r²SCAN predicts that MnRhSi [Pnma] has an atomic volume of 13.9 Å³/atom.
r²SCAN predicts that ThIr2 [Fd-3m] has an atomic volume of 18.8 Å³/atom. In experiments on it, the volume is 18.60 Å³/atom (diffraction).
r²SCAN gives Na$_2$ZrGe$_2$O$_7$ [P-1] an atomic volume of 13.4 Å³/atom.
GGA-PBEsol gives h-YMnO$_3$ [P6$_3$cm] an atomic volume of 12.1 Å³/atom. Experiment gives it a volume of 12.52 Å³/atom (200 K, diffraction).
r²SCAN gives Ti$_5$Si$_2$C$_3$ MAX phase an atomic volume of 12.3 Å³/atom.
r²SCAN+rVV10 gives CaAgSb [Pnma] an atomic volume of 24.6 Å³/atom. In experiments on it, the volume is 24.75 Å³/atom (diffraction).
r²SCAN gives LiCaP [P-6m2] an atomic volume of 19.9 Å³/atom.
r²SCAN predicts that Zn$_2$GeSiAs$_4$ [I-4] has an atomic volume of 22.0 Å³/atom.
r²SCAN+U predicts that Na$_2$LiCu(CO$_3$)(PO$_4$) [P2$_1$/m] has an atomic volume of 11.0 Å³/atom.
r²SCAN predicts that CoScTe [F-43m] has an atomic volume of 18.2 Å³/atom.
r²SCAN predicts that Ag2In2Te3S [C2] has an atomic volume of 31.4 Å³/atom.
r²SCAN predicts that Ca$_2$SF$_2$ [P-3m1] has an atomic volume of 17.3 Å³/atom.
r²SCAN predicts that tetragonal Mn$_2$RhSn [I-4m2] has an atomic volume of 15.7 Å³/atom.
HSE06 gives BaCoTeO$_6$ [P312] an atomic volume of 14.3 Å³/atom.
r²SCAN predicts that Zr$_3$Mn$_4$Ge$_4$ [Immm] has an atomic volume of 16.7 Å³/atom.
r²SCAN+U predicts that orthorhombic perovskite FeTiO$_3$ has an atomic volume of 10.1 Å³/atom. In experiments on FeTiO3 (R-3), the volume is 10.53 Å³/atom (diffraction).
r²SCAN predicts that CsCoO2 [Cmce] has an atomic volume of 18.9 Å³/atom.
r²SCAN+rVV10 gives Ba$_4$Bi$_2$O [I4mm] an atomic volume of 37.1 Å³/atom.
r²SCAN+U gives V$_3$S$_4$ [C2/m] an atomic volume of 17.1 Å³/atom. Measurements on it find a volume of 15.62 Å³/atom (diffraction).
r²SCAN predicts that CaGa [Cmcm] has an atomic volume of 25.7 Å³/atom.
HSEsol predicts that Rb$_2$GeTe$_4$ [P2$_1$/c] has an atomic volume of 39.1 Å³/atom.
r²SCAN gives Sr3Ga3N5 [P-1] an atomic volume of 15.4 Å³/atom.
r²SCAN predicts that Mn$_4$FeCo$_3$ [Immm] has an atomic volume of 12.1 Å³/atom.
r²SCAN gives antifluorite Na$_2$O an atomic volume of 13.7 Å³/atom. When it is measured, the volume is 14.25 Å³/atom (diffraction).
r²SCAN predicts that YMgCo2Ni2 [Imm2] has an atomic volume of 14.3 Å³/atom.
r²SCAN predicts that YB$_5$O$_9$ [P2$_1$/c] has an atomic volume of 9.2 Å³/atom.
r²SCAN+rVV10 predicts that YZnAsO [P4/nmm] has an atomic volume of 17.0 Å³/atom.
r²SCAN predicts that Li$_2$CaGeO$_4$ [I-42m] has an atomic volume of 10.8 Å³/atom. When Li2CaGeO4 (I-42m) is measured, the volume is 10.89 Å³/atom (diffraction).
r²SCAN+rVV10 predicts that Ag$_2$SiTe$_3$ [Imm2] has an atomic volume of 29.9 Å³/atom.
r²SCAN gives Cu [Fm-3m] (without spin polarization) an atomic volume of 11.4 Å³/atom. Measurements on Cu (Fm-3m) find a volume of 11.58 Å³/atom (diffraction).
r²SCAN gives Ca$_2$LaTaO$_6$ [Pc] an atomic volume of 13.6 Å³/atom.
r²SCAN predicts that D022-TiGa$_3$ [I4/mmm] has an atomic volume of 15.4 Å³/atom. Measurements on it find a volume of 15.67 Å³/atom (diffraction).